PdSi₆₄ (P4̄3m, no. 215), (100) surface plane by r2SCAN => surface energy 1.48 J/m²
BaSr₃Ga₈(SeO₃)₁₆ (P1, no. 1) by HSE06 => theoretical band gap with spin-orbit coupling 5.77 eV, density 4.63 g/cm³, energy above competing phases 2 meV/atom
chalcopyrite CuGaTe₂ by DD-RSH-CAM with spin-orbit coupling => theoretical band gap 1.48 eV; vs measured: band gap = 1.2 eV
NaNi₄As₃ (P4/mmm, no. 123) by r2SCAN => density 6.74 g/cm³, energy above competing phases 40 meV/atom, cohesive energy 3.86 eV/atom, states at Fermi level 0.59 per eV per atom
Mg₆FeO₈ (Fm3̄m, no. 225) by r2SCAN+U => largest atomic moment 1.89 μB, magnetisation 0.00 T, lead of parallel spins over the best other order -1.2 meV per magnetic atom
Th₃Ga₂ (P4/mbm, no. 127), (201) surface plane by r2SCAN => adsorption energy of H by r2SCAN -0.97 eV, adsorption energy of N by r2SCAN -3.09 eV, adsorption energy of H less that of N by r2SCAN 2.12 eV
La5Pt4 (C2/m) by r2SCAN => density 9.01 g/cm³, energy above competing phases 25 meV/atom, cohesive energy 5.84 eV/atom, states at Fermi level 0.70 per eV per atom
AcHf₂N₃ (P6₃/mmc, no. 194) by r2SCAN => formation energy -1.66 eV per atom